DFT results

HSE06+BSE run on Pb2LaTaO6 (C2/m) finished: n(589 nm) with excitonic effects = 2.522
EAM (force field) run on NiCu (Pm-3m) finished: mean atomic volume = 12.1 Å^3/atom
hybrid DFT (HSE06) run on Ir3Si2 (P-3m1), -2% biaxial strain in the (0001) plane finished: mean density of states in a window of roughly ±0.2 eV centred on EF = 0.170 states/eV per atom
DFT (r2SCAN) run on Ni3RhPt4 (I4/mmm) finished: net spin moment = 0.52 Bohr magnetons per atom
SCAN+rVV10 run on Mn2Pb (P-62m) finished: mean density of states in a window of roughly ±0.2 eV centred on EF = 0.655 states/eV per atom, spin polarization around the Fermi energy = -45.78 %, maximum local spin moment = 3.756 μB
optB88-vdW run on MnRhP (P-62m) finished: net spin moment = 1.03 Bohr magnetons per atom [experiment: saturation moment per atom 1 μB (4.2 K, magnetization)]
MACE-MPA-0 (machine-learned potential) run on LaIrSbO6 (P312) finished: second-order elastic constant C44 = 47.89 GPa, ν (Hill average) = 0.350, polycrystalline longitudinal sound velocity = 5.124 km/s, isotropic aggregate VS = 2.459 km/s, elastic Debye temperature θD = 340.1 K
rev-vdW-DF2 run on In2GaTeSe2 (Cm), -3% uniaxial strain along [100] finished: strain energy = 4.664 meV/atom, longitudinal stress in uniaxial tension (+) or compression (−) = -1.617 GPa
hybrid DFT (HSE06) run on tantalum dioxide (TaO2) (P2_1/c) finished: calculated density = 10.11 g/cc, average nearest-neighbor distance ⟨dNN⟩ = 1.973 Å, a = 5.685 Å, cell length b = 4.859 Å, lattice parameter c = 5.702 Å, conventional-cell β = 117.4 ° [experiment: TaO2 (tetragonal, rutile-related): density 10.4 g/cm³]
DFT (PBEsol) run on MnPdNi (C2/m), at 7.5 GPa finished: net spin moment = 1.44 Bohr magnetons per atom
DFT (PBEsol) run on Ni6CuGe (P-6m2), +1% uniaxial strain along [1-100] finished: mean atomic volume = 10.8 Å^3/atom
DFT (r2SCAN) run on Sn4SSeTe2 (C2/m) finished: mean atomic volume = 28.9 Å^3/atom
MACE-MPA-0 (machine-learned potential) run on SrMg2Hg2 (I4/mmm), +0.8% biaxial strain in the (100) plane finished: mean atomic volume = 27.0 Å^3/atom
DFT (LDA) run on Mn2CoPtNi2 (P4mm) finished: min. optical phonon freq. at Γ (imag. as negative) = 111.0 1/cm
r²SCAN+D3(BJ) run on Ga2AlN2Sb (P6_3mc), at 1.5 GPa finished: mean atomic volume = 15.8 Å^3/atom
r²SCAN+SOC run on NiAs-type beryllium telluride finished: mean density of states in a window of roughly ±0.2 eV centred on EF = 0.125 states/eV per atom
SevenNet-0 (machine-learned potential) run on TiTaNiGa5 (P4/mmm) finished: min. optical phonon freq. at Γ (imag. as negative) = -107.2 1/cm
MACE-MPA-0 (machine-learned potential) run on V8Ta (I4/mmm) (remark: without LO-TO splitting) finished: maximum zone-center phonon frequency (no LO-TO splitting) = 235 1/cm
DFT (PBEsol) run on RaSrCaFeO6 (F-43m) finished: B0 = 120 GPa
r²SCAN+SOC run on fergusonite lutetium niobate (C2/c), +1% uniaxial strain along [010] finished: CBM effective mass = 1.80 m₀
hybrid DFT (HSE06) run on Sc2HfZr3Zn6 (I4mm), +2% biaxial strain in the (001) plane finished: mean density of states in a window of roughly ±0.4 eV centred on EF = 0.504 states/eV per atom
PET-OMat-S (machine-learned potential) run on Pt2CoAl3 (P4/mmm) finished: B0 = 180 GPa
MVS run on phosphorus trifluoride (PF3) (P6_3), at 1 GPa finished: calculated E_gap = 6.68 eV
r²SCAN+D4 run on CdC2N2S2 (C2/c) finished: calculated E_gap = 2.96 eV
DFT (PBEsol) run on MgPd3Cu2 (P-3m1), +4.5% biaxial strain in the (10-10) plane (remark: doubtful: two programs disagree under PBEsol) finished: 193 nm refractive index = 1.112
DFT (r2SCAN) run on NbRu (P4/nmm) finished: calculated density = 10.06 g/cc, average nearest-neighbor distance ⟨dNN⟩ = 2.620 Å, a = 3.164 Å, lattice parameter c = 6.399 Å, average distance from the Ru site to its 14 nearest neighbors = 2.939 Å
hybrid DFT (HSE06) run on cubic perovskite barium zirconate, -3% biaxial strain in the (110) plane finished: CBM effective mass = 0.47 m₀
hybrid DFT (HSE06) run on α-magnesium pyrovanadate, -2% uniaxial strain along [010] finished: calculated minimum direct band gap = 4.938 eV, strain energy = 2.094 meV/atom, longitudinal stress in uniaxial tension (+) or compression (−) = -2.864 GPa
hybrid DFT (HSE06) run on CaTiO3 (I4/m), on the lattice of PbTiO3 finished: calculated minimum direct band gap = 4.432 eV [experiment: unstrained CaTiO3 (orthorhombic perovskite, Pnma): smallest direct gap 3.5 eV (Gamma-Gamma, approximate)]
hybrid DFT (HSE06) run on manganese aluminum (MnAl) (Pm-3m), +2.4% biaxial strain in the (001) plane finished: net spin moment = 1.83 Bohr magnetons per atom
DFT (LDA) run on Ge5Se7 (C2/m), +1% uniaxial strain along [100] (remark: doubtful) finished: mean density of states in a window of roughly ±0.4 eV centred on EF = 0.326 states/eV per atom
DFT (PBEsol) run on BaCaMg4As4 (Cmme) finished: calculated E_gap = 0.27 eV